DFT results

LDA run on α-GeSe [Pnma], sheet, 2 layers finished: computed lowest direct band-gap energy E_dir = 0.905 eV [experimental value: GeSe (Pnma): smallest direct gap 1.52 eV (nanostructure, 4 layers, diffuse reflectance)]
HSE06@PBE run on WSeTe [P63mc], sheet, 2 layers finished: computed band-gap energy = 1.27 eV
PBE run on zinc-blende GeSi [F-43m, cubic], (110) facet, hydrogen-terminated film, 9.8 Å thick finished: ionization potential = 4.54 eV
SevenNet-0 (machine-learned potential) run on beta-CuI [P63mc, hexagonal], (10-10) facet, 7.3 Å thick layer finished: surface energy per unit area = 0.10 J/m2
r2SCAN+rVV10 run on trigonal SeTeZr [P3m1, trigonal] finished: atomic volume = 28.5 A^3/atom
PBEsol run on orthorhombic MoNbSi6W [Fmm2, orthorhombic], (100) facet, 4.6 Å thick layer finished: E_vac − E_F = 4.27 eV
HSE06@PBE run on ilmenite-type NaNbO3 finished: computed band-gap energy = 6.12 eV [experimental value: NaNbO3 (Pbcm): band gap 3.48 eV]
rev-vdW-DF2 run on MnP-type PdSi, (010) facet, 6.9 Å thick layer finished: E_vac − E_F = 4.77 eV
PBE run on NiCu6 [C2/m] finished: density of states within about 0.2 eV of the Fermi energy = 0.429 states/eV per atom
MACE-MPA-0 (machine-learned potential) run on rhombohedral CdPbTe2 [R-3m, rhombohedral], Te_Cd× defect, 28-atom cell, chemical potentials of the pure elements finished: ΔE_f = 1.06 eV
PBE run on orthorhombic CdSSeZn [Pmm2, orthorhombic] finished: a = 4.072 Å, lattice constant b = 4.122 Å, length of lattice vector c = 5.881 Å
LDA run on monoclinic As2Hf2Mn [Cm, monoclinic] (remark: doubtful: it includes the strain energy of another functional's geometry) finished: energy relative to the composition-weighted average of Mn3As2 and Hf3As2 in their C2/m forms = -74.01 meV/atom